DFT results

Formula; Symmetry; System; Method; Result; expt.
CPb2Si; Pmm2, orthorhombic; -3.6% strain applied along the [001] axis; rev-vdW-DF2; "lattice constant a 3.183 Å; lattice constant b 3.633 Å; lattice constant c 7.991 Å; density 8.167 g/cm³; mean distance to the nearest neighbour 2.239 Å; shortest distance from Pb to its first shell of neighbours 2.425 Å"; -
C; R-3m; -2% biaxial strain in the (0001) plane; rev-vdW-DF2; "lattice constant a 2.419 Å; lattice constant c 20.18 Å; density 2.341 g/cm³; mean distance to the nearest neighbour 1.397 Å; shortest distance from C to its first shell of neighbours 1.397 Å; longest distance from C to its first shell of neighbours 1.397 Å"; unstrained C (hexagonal diamond (lonsdaleite, 2H), P63/mmc): density = 3.52 g/cm³ (theoretical density from lattice constants)
ordered In0.8Ga0.2P; Cm, monoclinic; (010) plane strained biaxially by +1.5%; DFT (LDA); "lattice constant a 13.67 Å; lattice constant b 4.018 Å; lattice constant c 10.10 Å; density 4.698 g/cm³; mean distance to the nearest neighbour 2.466 Å; shortest distance from In to its first shell of neighbours 2.522 Å"; -
InO3Sc; R-3c, rhombohedral; -; DFT-PBEsol; "lattice constant a 5.507 Å; lattice constant c 14.00 Å; density 5.629 g/cm³; mean distance to the nearest neighbour 2.055 Å"; -
CrF7Y; P21, monoclinic; -; PBE+U; "lattice constant a 5.877 Å; lattice constant b 5.581 Å; lattice constant c 8.287 Å; β of the conventional cell 105.9 °"; -
ordered In0.5Al0.5P0.5As0.5; Pmm2, orthorhombic; +2% strain applied along the [100] axis; DFT-PBEsol; "lattice constant a 4.148 Å; lattice constant b 4.092 Å; lattice constant c 5.709 Å; density 4.244 g/cm³; mean distance to the nearest neighbour 2.460 Å; shortest distance from As to its first shell of neighbours 2.461 Å"; -
AgCuVO4; Pnma; -; PBE+U; "lattice constant a 9.358 Å; lattice constant b 6.887 Å; lattice constant c 5.463 Å"; a = 9.255, b = 6.778, c = 5.401 Å (orthorhombic, 300 K, Pnma setting, single crystal X-ray diffraction, on the paper's own axes)
B3InN4; Imm2, orthorhombic; at 3 GPa; r2SCAN+rVV10; "lattice constant a 2.674 Å; lattice constant b 12.35 Å; lattice constant c 5.086 Å; density 4.020 g/cm³; mean distance to the nearest neighbour 1.519 Å; mean distance from the In site to its 3 nearest neighbours 1.874 Å"; -
Ag2PbSnTe4; I-4, tetragonal; (001) plane strained biaxially by -0.8%; DFT-PBEsol; "lattice constant a 6.461 Å; lattice constant c 13.58 Å; density 6.164 g/cm³; mean distance to the nearest neighbour 2.802 Å; shortest distance from Te to its first shell of neighbours 2.750 Å; longest distance from Te to its first shell of neighbours 3.100 Å"; -
Cd3MnO4; P4/mmm, tetragonal; -; DFT-PBE; "lattice constant a 4.706 Å; lattice constant c 4.738 Å; density 7.218 g/cm³; mean distance to the nearest neighbour 2.353 Å"; -
NaSb2Te4Tl; C2/m, monoclinic; -; DFT-PBEsol; "lattice constant a 15.41 Å; lattice constant b 4.389 Å; lattice constant c 7.595 Å; density 6.432 g/cm³; mean distance to the nearest neighbour 3.088 Å; β of the conventional cell 99.39 °"; -
CCdO; I212121, orthorhombic; -; DFT-PBEsol; "lattice constant a 3.726 Å; lattice constant c 8.641 Å; density 4.503 g/cm³; mean distance to the nearest neighbour 1.678 Å; shortest distance from C to its first shell of neighbours 1.429 Å; longest distance from C to its first shell of neighbours 1.429 Å"; -
CdMnTi2O6; Pmc21; -; PBE+U; "lattice constant a 7.639 Å; lattice constant b 5.307 Å; lattice constant c 5.466 Å"; -
MoCrB2; I41md; -; DFT-PBE; "lattice constant a 3.030 Å; lattice constant c 16.44 Å; density 7.462 g/cm³; mean distance to the nearest neighbour 2.031 Å"; -
Au; Fm-3m; -; DFT (LDA); "lattice constant a 4.045 Å; density 19.77 g/cm³; mean distance to the nearest neighbour 2.860 Å"; a = 4.08 Å (fcc), density = 19.3 g/cm³ (fc cubic, 293 K)
ordered Sn0.5Ge0.5N; Ima2, orthorhombic; (010) plane strained biaxially by +1.5%; DFT-PBE; "lattice constant a 5.794 Å; lattice constant b 7.744 Å; lattice constant c 5.231 Å; density 6.208 g/cm³; mean distance to the nearest neighbour 1.986 Å; shortest distance from N to its first shell of neighbours 1.855 Å"; -